- AcHBrI (R3m), Se substituting for Br, 1 in 7: rev-vdW-DF2 lattice constant a 4.332 Å, unit cell dimension c 21.93 Å, mean distance between the dopant and its 6 nearest neighbours 3.157 Å, volume change per atom -0.788 %
- Ta3NbMn2, (110) film, about 9 Å thick ({110} on the underlying cubic axes), with Re for the outermost Mn: PBEsol density of states within about 0.2 eV of the Fermi energy 0.890 states/eV per atom
- GaNbMg<sub>14</sub> (P-6m2, No. 187): TASK density of states within about 0.4 eV of the Fermi energy 0.381 states/eV per atom
- CuPdV<sub>2</sub> (P4/mmm, No. 123), Ag-on-Cu substitution, site fraction 1/8: r²SCAN lattice constant a 3.651 Å, unit cell dimension c 3.980 Å, mean distance between the dopant and its 12 nearest neighbours 2.712 Å, volume change per atom 1.337 %
- NiZr<sub>6</sub>Si<sub>5</sub> (P-1, No. 2), far configuration: r²SCAN density of states within about 0.4 eV of the Fermi energy 0.509 states/eV per atom
- SnCuAg<sub>2</sub>Te<sub>4</sub> (I-42m, No. 121), neutral H in an interstitial position, 32-site supercell, all Δμ = 0 relative to the elemental phases: SevenNet-l3i5 (machine-learned potential) E<sub>f</sub> 0.42 eV
- AlNi<sub>2</sub>Ti (P6<sub>3</sub>/mmc, No. 194), Zn-on-Al substitution, site fraction 1/8: HSE06 substitution energy 1.29 eV
- SnPd<sub>5</sub> (C2/m, No. 12): r²SCAN mean atomic volume 15.6 Å³/atom
- Mo2P3 (P-6m2): AM05 density of states within about 0.4 eV of the Fermi energy 0.216 states/eV per atom
- Sc<sub>4</sub>YN<sub>5</sub> (I4/m, No. 87), (100)-oriented surface, 3.6 Å thick layer: r²SCAN calculated direct band gap 1.275 eV
- AlZnPtRu (F-43m, No. 216), (110)-oriented surface, 12.7 Å thick layer: PBEsol workfunction 4.91 eV
- UB<sub>2</sub> (P6/mmm, No. 191), (11-20)-oriented surface, 10.7 Å thick layer: HSE06 calculated E<sub>g</sub> 0.00 eV; vs lab value: bulk UB2 (P6/mmm): band gap = 0 eV (a metal, no gap)
- Cd<sub>2</sub>Zn<sub>4</sub>Ba<sub>5</sub> (Amm2, No. 38): HSEsol+SOC calculated E<sub>g</sub> 0.00 eV
- orthorhombic NiYO<sub>3</sub> perovskite, (001)-oriented surface, 10.3 Å thick layer: PBEsol density of states within about 0.2 eV of the Fermi energy 0.396 states/eV per atom, spin polarisation in the vicinity of the Fermi level -11.79 %, maximum site-projected spin moment 0.582 μ_B
- beta-GaS: GW (G₀W₀@r2SCAN) calculated largest energy gap near the Fermi level 2.530 eV, calculated E<sub>LUMO</sub> − E<sub>HOMO</sub> 2.530 eV; vs lab value: band gap = 2.5 eV
- Ir<sub>2</sub>MnV (P4/mmm, No. 123), Ni-on-Ir substitution, site fraction 1/16: PBEsol (remark: doubtful) density of states within about 0.4 eV of the Fermi energy 0.830 states/eV per atom, spin polarisation in the vicinity of the Fermi level -22.61 %, net spin magnetic moment per cell 11.85 μ_B, maximum site-projected spin moment 2.063 μ_B